compound  space group  case  theory  remark  result  expt.
BeRbK3P2  #160  -  PBEsol  doubtful  mean electronic relative permittivity 4.458; long-wavelength refractive index (mean over directions) 2.111  -
Al3As2Sb  #157  -  PBEsol  doubtful  mean electronic relative permittivity 10.53; mean lattice thermal conductivity at 300 K 26.19 W/(m K); lattice thermal conductivity across the c axis at 300 K 26.85 W/(m K); lattice thermal conductivity along the c axis at 300 K 24.86 W/(m K); mean lattice thermal conductivity at 300 K with a single isotope of each element 26.50 W/(m K); long-wavelength refractive index (mean over directions) 3.246  -
Al3GaP3Sb  #25  lattice parameters set to GaAl3P3As values  PBEsol  doubtful  mean electronic relative permittivity 9.892; long-wavelength refractive index (mean over directions) 3.145  -
matlockite-type BaFCl  -  -  HLE16  -  mean electronic relative permittivity 2.463; long-wavelength refractive index (mean over directions) 1.570; birefringence (extraordinary less ordinary index) -0.011  refractive index = 1.64 (tetragonal, at 589 nm)
KNa2RbAg2Bi2  Pm  -  r²SCAN  doubtful  mean electronic relative permittivity 9.067; long-wavelength refractive index (mean over directions) 3.011  -
Zn3BeS4  #215  -  PBEsol  -  mean electronic relative permittivity 5.888; long-wavelength refractive index (mean over directions) 2.426; birefringence (extraordinary less ordinary index) 0.000  -
CaBaGe4S10  #1  -  PBEsol  doubtful  mean electronic relative permittivity 9.033; long-wavelength refractive index (mean over directions) 3.005  -
Ag3CuNa2Cl6  #5  -  r²SCAN  doubtful  mean electronic relative permittivity 3.139; long-wavelength refractive index (mean over directions) 1.772  -
KTaO3  R-3  -  r²SCAN  -  mean electronic relative permittivity 3.351; long-wavelength refractive index (mean over directions) 1.831; birefringence (extraordinary less ordinary index) -0.250  KTaO3 (Pm-3m): electronic permittivity = 4.3 (single crystal, infrared reflectivity); KTaO3 (phase not stated): refractive index = 2.24 (paraelectric cubic phase)
Ag2LuYSr2Se6  #8  -  PBEsol  doubtful  mean electronic relative permittivity 8.266; long-wavelength refractive index (mean over directions) 2.875  -
La2SrTe2F4  #139  lattice parameters set to SrLa2Se2F4 values  r²SCAN  doubtful  mean electronic relative permittivity 6.072; long-wavelength refractive index (mean over directions) 2.464  -
ordered Al1.75In0.25O3  #6  -  AK13  -  mean electronic relative permittivity 2.728; long-wavelength refractive index (mean over directions) 1.652  -
Ba2SrW2O9  R-3m  -  r2SCAN+D3(BJ)  -  mean electronic relative permittivity 4.453; long-wavelength refractive index (mean over directions) 2.110; birefringence (extraordinary less ordinary index) -0.127  -
Be2ZnMgSe4  #82  -  r²SCAN  -  mean electronic relative permittivity 5.458; long-wavelength refractive index (mean over directions) 2.336; birefringence (extraordinary less ordinary index) -0.031  -
Cd2CsBO3Cl2  #155  -  r²SCAN  -  mean electronic relative permittivity 2.415; long-wavelength refractive index (mean over directions) 1.554; birefringence (extraordinary less ordinary index) -0.006  -
Sn2CaSr3O8  #6  -  r²SCAN  -  mean electronic relative permittivity 3.679; long-wavelength refractive index (mean over directions) 1.918  -
ZrAu2Cl6  #164  -  LDA  doubtful  mean electronic relative permittivity 4.545; long-wavelength refractive index (mean over directions) 2.132  -
MgTe  #225  -  PBEsol  -  mean electronic relative permittivity 9.108; mean lattice thermal conductivity at 300 K 5.467 W/(m K); mean lattice thermal conductivity at 300 K with a single isotope of each element 5.577 W/(m K); long-wavelength refractive index (mean over directions) 3.018; birefringence (extraordinary less ordinary index) 0.000  -
TlLiS  #156  [0001], [1-100] shear strain component = +1.12%  AM05  -  mean electronic relative permittivity 6.474; long-wavelength refractive index (mean over directions) 2.544  -
ZnSiPAs  #9  -  r²SCAN  -  mean electronic relative permittivity 10.22; long-wavelength refractive index (mean over directions) 3.196  -
InRhTiMg  #216  -  LDA  doubtful  mean electronic relative permittivity 24.59; long-wavelength refractive index (mean over directions) 4.959  -
KLiO  Cmce  -  N12  -  mean electronic relative permittivity 2.964; long-wavelength refractive index (mean over directions) 1.722  -
Fr2CsHF2  C2/m  -  PBEsol  -  mean electronic relative permittivity 2.847; long-wavelength refractive index (mean over directions) 1.687  -
Cu2B2STeSe2  #5  -  r²SCAN  -  mean electronic relative permittivity 9.322; long-wavelength refractive index (mean over directions) 3.053  -